{"compound": "geikielite (magnesium titanate)", "method": "revPBE+D3", "isotropic shear modulus [GPa]": 89.2, "isotropic Young's modulus [GPa]": 228, "isotropic Poisson's ratio": 0.276, "elastic constant C11 [GPa]": 324, "elastic constant C12 [GPa]": 139, "elastic constant C13 [GPa]": 88.8}
{"compound": "rock-salt MgS", "space_group": "Fm-3m", "method": "HSEsol", "isotropic shear modulus [GPa]": 58.1, "isotropic Young's modulus [GPa]": 141, "isotropic Poisson's ratio": 0.215, "elastic constant C11 [GPa]": 159, "elastic constant C12 [GPa]": 44.1, "elastic constant C13 [GPa]": 44.1}
{"compound": "cubic hafnium(IV) nitride", "space_group": "I-43d, no. 220", "method": "r²SCAN+D3", "isotropic shear modulus [GPa]": 129, "isotropic Young's modulus [GPa]": 327, "isotropic Poisson's ratio": 0.265, "elastic constant C11 [GPa]": 431, "elastic constant C12 [GPa]": 132, "elastic constant C13 [GPa]": 132}
{"compound": "delafossite PdCrO2", "method": "MS2", "isotropic shear modulus [GPa]": 74.5, "isotropic Young's modulus [GPa]": 198, "isotropic Poisson's ratio": 0.328, "elastic constant C11 [GPa]": 254, "elastic constant C12 [GPa]": 106, "elastic constant C13 [GPa]": 144}
{"compound": "δ-tungsten carbide", "method": "rev-vdW-DF2", "isotropic shear modulus [GPa]": 285, "isotropic Young's modulus [GPa]": 690, "isotropic Poisson's ratio": 0.208, "elastic constant C11 [GPa]": 711, "elastic constant C12 [GPa]": 238, "elastic constant C13 [GPa]": 178, "observed": "shear modulus 262 GPa (298 K), Young's modulus 720 GPa (298 K), Poisson's ratio 0.22 (298 K), C11 720 GPa (single crystal), C12 254 GPa (single crystal, ultrasonic pulse-echo), C13 267 GPa (single crystal)"}
{"compound": "L12 scandium trialuminide", "space_group": "Pm-3m, no. 221", "method": "optB88-vdW", "isotropic shear modulus [GPa]": 66.2, "isotropic Young's modulus [GPa]": 158, "isotropic Poisson's ratio": 0.189, "elastic constant C11 [GPa]": 177, "elastic constant C12 [GPa]": 38.1, "elastic constant C13 [GPa]": 38.1, "observed": "shear modulus 68 GPa (L1_2, 298 K), Young's modulus 166 GPa (295 K), Poisson's ratio 0.201"}
{"compound": "W", "space_group": "Im-3m", "method": "vdW-DF2", "isotropic shear modulus [GPa]": 131, "isotropic Young's modulus [GPa]": 337, "isotropic Poisson's ratio": 0.292, "elastic constant C11 [GPa]": 453, "elastic constant C12 [GPa]": 178, "elastic constant C13 [GPa]": 178, "observed": "shear modulus 153 GPa (bcc), Young's modulus 400 GPa (bulk), Poisson's ratio 0.28 (polycrystal, 295 K), C11 501 GPa (cubic, single crystal, 293 K), C12 198 GPa (cubic, single crystal, 293 K)"}
{"compound": "hexagonal SrIn2As2", "space_group": "P63/mmc, no. 194", "method": "PBE+D3", "isotropic shear modulus [GPa]": 29.4, "isotropic Young's modulus [GPa]": 73.2, "isotropic Poisson's ratio": 0.245, "elastic constant C11 [GPa]": 89.4, "elastic constant C12 [GPa]": 26.4, "elastic constant C13 [GPa]": 28.0}
{"compound": "γ′-trinickel aluminide", "space_group": "Pm-3m, no. 221", "method": "RPBE", "isotropic shear modulus [GPa]": 83.3, "isotropic Young's modulus [GPa]": 214, "isotropic Poisson's ratio": 0.288, "elastic constant C11 [GPa]": 229, "elastic constant C12 [GPa]": 138, "elastic constant C13 [GPa]": 138, "observed": "shear modulus 77.3 GPa (L1_2), Young's modulus 201 GPa (γ', polycrystalline average), Poisson's ratio 0.305 (polycrystal, 298 K), C11 223 GPa (L1_2, single crystal, 298 K), C12 148.6 GPa (cubic, single crystal)"}
{"compound": "orthorhombic iron oxychloride", "space_group": "Pmmn, no. 59", "method": "optB86b-vdW", "isotropic shear modulus [GPa]": 25.4, "isotropic Young's modulus [GPa]": 63.3, "isotropic Poisson's ratio": 0.243, "elastic constant C11 [GPa]": 129, "elastic constant C12 [GPa]": 53.0, "elastic constant C13 [GPa]": 16.1}
{"compound": "titanium silicon carbide MAX phase", "method": "OFR2", "isotropic shear modulus [GPa]": 144, "isotropic Young's modulus [GPa]": 345, "isotropic Poisson's ratio": 0.202, "elastic constant C11 [GPa]": 377, "elastic constant C12 [GPa]": 91.6, "elastic constant C13 [GPa]": 108, "observed": "shear modulus 139 GPa, Young's modulus 330 GPa (approximate), Poisson's ratio 0.192 (polycrystal, 298 K, resonant ultrasound spectroscopy)"}
{"compound": "LiN3", "space_group": "C2/m", "method": "rVV10", "isotropic shear modulus [GPa]": 14.3, "isotropic Young's modulus [GPa]": 38.5, "isotropic Poisson's ratio": 0.346, "elastic constant C11 [GPa]": 74.5, "elastic constant C12 [GPa]": 23.5, "elastic constant C13 [GPa]": 18.9}
{"compound": "calcite (calcium carbonate)", "method": "r²SCAN0", "isotropic shear modulus [GPa]": 35.3, "isotropic Young's modulus [GPa]": 93.0, "isotropic Poisson's ratio": 0.319, "elastic constant C11 [GPa]": 166, "elastic constant C12 [GPa]": 67.1, "elastic constant C13 [GPa]": 62.1, "observed": "shear modulus 31.74 GPa (calcite, 298 K, Hill average from measured single-crystal stiffnesses, ultrasonic pulse), Young's modulus 84 GPa (calcite, polycrystal, quasi-isotropic average), Poisson's ratio 0.32 (calcite, isotropic polycrystal average), C11 144.5 GPa (calcite, single crystal, 298 K), C12 54.2 GPa (calcite, single crystal), C13 54.64 GPa (calcite, single crystal, 300 K)"}
{"compound": "chalcopyrite silver gallium sulfide", "space_group": "I-42d, no. 122", "method": "GGA-PBE", "isotropic shear modulus [GPa]": 21.2, "isotropic Young's modulus [GPa]": 56.9, "isotropic Poisson's ratio": 0.343, "elastic constant C11 [GPa]": 81.2, "elastic constant C12 [GPa]": 52.1, "elastic constant C13 [GPa]": 51.4, "observed": "shear modulus 19 GPa, Young's modulus 52 GPa, Poisson's ratio 0.37, C11 87.9 GPa (tetragonal, single crystal, 298 K), C12 56 GPa (average of published measurements), C13 59.2 GPa (chalcopyrite, Brillouin scattering)"}
{"compound": "kieserite-type FeSO4·H2O", "method": "RPBE", "isotropic shear modulus [GPa]": 20.9, "isotropic Young's modulus [GPa]": 52.9, "isotropic Poisson's ratio": 0.265, "elastic constant C11 [GPa]": 79.9, "elastic constant C12 [GPa]": 43.0, "elastic constant C13 [GPa]": 18.2}
{"compound": "MgAgAs-type hafnium nickel tin", "method": "HSE06+D3", "isotropic shear modulus [GPa]": 96.5, "isotropic Young's modulus [GPa]": 239, "isotropic Poisson's ratio": 0.238, "elastic constant C11 [GPa]": 293, "elastic constant C12 [GPa]": 81.1, "elastic constant C13 [GPa]": 81.1, "observed": "shear modulus 65.9 GPa (half-Heusler, isotropic polycrystal, printed as c44, RUS), Young's modulus 161.1 GPa (half-Heusler, polycrystal, hot-pressed, RUS), Poisson's ratio 0.223 (half-Heusler, polycrystal, hot-pressed)"}
{"compound": "CoPt3", "space_group": "Pm-3m", "method": "HSE06+D3", "isotropic shear modulus [GPa]": 107, "isotropic Young's modulus [GPa]": 283, "isotropic Poisson's ratio": 0.320, "elastic constant C11 [GPa]": 357, "elastic constant C12 [GPa]": 214, "elastic constant C13 [GPa]": 214, "observed": "C11 297 GPa (L12 ordered (Cu3Au type), single crystal, 300 K, inelastic neutron scattering)"}
{"compound": "cubic perovskite barium zirconate", "method": "LAK", "isotropic shear modulus [GPa]": 98.2, "isotropic Young's modulus [GPa]": 244, "isotropic Poisson's ratio": 0.244, "elastic constant C11 [GPa]": 304, "elastic constant C12 [GPa]": 86.7, "elastic constant C13 [GPa]": 86.7, "observed": "shear modulus 103 GPa, Young's modulus 243 GPa, Poisson's ratio 0.31"}
{"compound": "cubic ammonium chloride", "space_group": "P-43m, no. 215", "method": "revPBE+D3", "isotropic shear modulus [GPa]": 16.1, "isotropic Young's modulus [GPa]": 40.2, "isotropic Poisson's ratio": 0.252, "elastic constant C11 [GPa]": 48.6, "elastic constant C12 [GPa]": 16.2, "elastic constant C13 [GPa]": 16.2}
{"compound": "stibnite antimony trisulfide", "space_group": "Pnma, no. 62", "method": "revPBE+D3", "isotropic shear modulus [GPa]": 24.4, "isotropic Young's modulus [GPa]": 60.9, "isotropic Poisson's ratio": 0.247, "elastic constant C11 [GPa]": 58.4, "elastic constant C12 [GPa]": 21.8, "elastic constant C13 [GPa]": 17.3}
{"compound": "RuO2", "space_group": "Pa-3", "method": "revTPSS", "isotropic shear modulus [GPa]": 152, "isotropic Young's modulus [GPa]": 390, "isotropic Poisson's ratio": 0.285, "elastic constant C11 [GPa]": 482, "elastic constant C12 [GPa]": 212, "elastic constant C13 [GPa]": 212}
{"compound": "γ-copper(I) bromide", "method": "vdW-DF2", "isotropic shear modulus [GPa]": 9.03, "isotropic Young's modulus [GPa]": 24.9, "isotropic Poisson's ratio": 0.380, "elastic constant C11 [GPa]": 41.1, "elastic constant C12 [GPa]": 31.3, "elastic constant C13 [GPa]": 31.3, "observed": "C11 43.5 GPa, C12 34.9 GPa"}
{"compound": "barringerite (diiron phosphide)", "method": "r²SCAN+rVV10", "isotropic shear modulus [GPa]": 120, "isotropic Young's modulus [GPa]": 308, "isotropic Poisson's ratio": 0.280, "elastic constant C11 [GPa]": 397, "elastic constant C12 [GPa]": 161, "elastic constant C13 [GPa]": 159}
{"compound": "EuTiO3", "space_group": "Pm-3m", "method": "B3LYP", "isotropic shear modulus [GPa]": 113, "isotropic Young's modulus [GPa]": 281, "isotropic Poisson's ratio": 0.247, "elastic constant C11 [GPa]": 333, "elastic constant C12 [GPa]": 112, "elastic constant C13 [GPa]": 112, "observed": "Young's modulus 280 GPa (from the resonant ultrasound elastic moduli of Li et al.), C11 307.2 GPa (cubic perovskite, single crystal, 288 K, resonant ultrasound spectroscopy), C12 107.1 GPa (at 288 K, by resonant ultrasound spectroscopy, on a single crystal)"}